Simulation summary

formula, symmetry, case, functional, remark, result, lab value
alpha-bismuth iron oxide, -, at 5 GPa, r²SCAN, without LO-TO splitting, highest optical phonon frequency at Γ 654 cm^-1, "BiFeO3 (R3c) at ambient pressure: highest zone-centre phonon = 598.84 cm⁻¹ (E mode, highest Raman-active mode)"
tetragonal SnSi3Ge4, P-4m2, -, PET-MAD-S 1.6 (machine-learned potential), -, volume 23.1 A^3/atom, -
trigonal HgZnS2, P3m1, sheared by +2.25% between the [1-100] and [11-20] axes, PBE+D4, -, computed smallest valence-to-conduction band gap at the same k-point 0.272 eV, -
BiGe2SbS5, -, "two-dimensional structure, using the InGe2SbS5 cell parameters", HSE06@PBE, doubtful, E_vac − E_CBM 4.54 eV, -
27R-carborundum, -, +3% equibiaxial strain in (0001), HSE06, -, computed smallest valence-to-conduction band gap at the same k-point 4.113 eV, "unstrained SiC (3C, F-43m): smallest direct gap = 5.8 eV (X5v-X1c critical point transition, assigned with band calculation, reflectivity)"
trigonal Hf2ZrSSe5, P3m1, -, PBE+D3(BJ), doubtful: the gap is so narrow that the bands may be inverted, hole effective mass mh* harmonically averaged over directions 0.251 m_e, -
PdTa2S5, -, two-dimensional structure, HSE03, "doubtful: the step to a band edge, which was taken from another method's bands, may not hold here", E_vac − EF 5.55 eV, -
monoclinic CuZn5O6, Cm, -, LDA, -, net magnetic moment μ 0.00 μB/atom, -
trigonal VW2MoS8, P3m1, at 1 GPa, PBE+D3(BJ), -, volume 16.8 A^3/atom, -
Ti2SiGe, P-6m2, -2.4% biaxial strain in the (0001) plane, r²SCAN, -, volume 17.0 A^3/atom, -
HfZrSe4, -, "two-dimensional structure, +3% uniaxial strain along the shortest lattice vector", rVV10, -, hole effective mass mh* harmonically averaged over directions 0.157 m_e, -
orthorhombic Ga4As3Sb, Amm2, -, WC, without LO-TO splitting, highest optical phonon frequency at Γ 259 cm^-1, -
Zr3Si3N8, R3, -1.2% biaxial strain in the (0001) plane, PBEsol, -, unit cell dimension a 9.071 Å; c-axis length 6.742 Å; theoretical density 4.873 g cm⁻³; average nearest-neighbor distance 1.808 Å; smallest first-neighbour distance of silicon 1.714 Å; distance from Si to its farthest first-shell neighbor 1.800 Å, -
cubic Mg4TiN4, P-43m, -, PBEsol, -, lowest zone-centre optic mode frequency (negative when imaginary) 199.0 cm^-1; ⟨ε∞⟩ 6.306; n∞ (orientational average) 2.511; birefringence n∥ − n⊥ relative to the optic axis 0.000, -
rhombohedral In2Ga2AlP5, R3m, -2.4% equibiaxial strain in (0001), r²SCAN+rVV10, -, hole effective mass mh* harmonically averaged over directions 0.304 m_e, -
tetragonal La2ScAlO6, I4/m, -, PBEsol, -, volume 11.9 A^3/atom, -
m-hafnium dioxide, -, "(100) biaxial strain, ε∥ = -1.5%, ε⊥ = 0", optB86b-vdW, doubtful, hole effective mass mh* harmonically averaged over directions 2.529 m_e, -
orthorhombic CSi3, Pmma, -, GFN1-xTB (tight binding), -, volume 16.5 A^3/atom, -
monoclinic CaBrCl (calcium bromide chloride), P2/m, -, HSE06, -, computed energy gap 6.27 eV, -
tetragonal Ni6InAs, P4/mmm, -1% equibiaxial strain in (001), PBE, -, volume 12.2 A^3/atom, -
antifluorite dipotassium hexabromorhenate, -, -1% equibiaxial strain in (111), PBE, not the ground state, volume 33.1 A^3/atom, unstrained K2ReBr6 (Fm-3m): volume = 31.65 Å³/atom (diffraction)
trigonal RhTe2 (rhodium ditelluride), P-3m1, using the NiTe2 cell parameters, vdW-DF2, -, "near-Fermi-level density of states (DOS, window half-width ≈ 0.2 eV) 0.674 states/eV per atom; avg. Fermi velocity vF 4.998 10⁵ m/s", -
monoclinic PtSTe, Cm, -, WC, doubtful: it includes the strain energy of another functional's geometry, ΔE relative to the P21/m configuration 12.97 meV atom⁻¹, -
tetragonal NaCuPdH4, I-4m2, -, PET-OMAD-S (machine-learned potential), -, lowest zone-centre optic mode frequency (negative when imaginary) -538.4 cm^-1, -
tetragonal AlBiO4, P-421m, -, PBE, doubtful: it includes the strain energy of another functional's geometry, heat of formation -1.52 eV atom⁻¹, -
W3Mo5, Cmm2, +1.2% uniaxial strain along [100], r²SCAN, -, "near-Fermi-level density of states (DOS, window half-width ≈ 0.2 eV) 0.543 states/eV per atom; strain energy 2.384 meV atom⁻¹; uniaxial stress (+ tensile, − compressive) 4.508 GPa", -
tetragonal ZrNbN2, P4/mmm, -, PBE, doubtful: it includes the strain energy of another functional's geometry, heat of formation -1.36 eV atom⁻¹, -
rhombohedral EuSrSeTe, R3m, under uniaxial strain of -4.5% in the [0001] direction, SCAN, doubtful, "near-Fermi-level density of states (DOS, window half-width ≈ 0.2 eV) 0.283 states/eV per atom; spin polarization P close to the Fermi level 93.71 %", -
monoclinic Cu6STeCl2, C2, -, PET-OMat-S (machine-learned potential), -, lowest zone-centre optic mode frequency (negative when imaginary) 18.22 cm^-1, -
Mg3Zn2CdTe6, P31m, -, PBEsol, -, lowest zone-centre optic mode frequency (negative when imaginary) 34.02 cm^-1, -
rhombohedral Ti4VN5, R-3m, -, GFN1-xTB (tight binding), -, G_VRH 97.82 GPa; Young's modulus E in the Hill approximation 256.5 GPa; C11 373.3 GPa; C12 200.0 GPa; C13 142.2 GPa; C33 334.9 GPa, -
orthorhombic In3PAsSb, Imm2, -, PBEsol, -, bulk modulus B0 53 GPa, -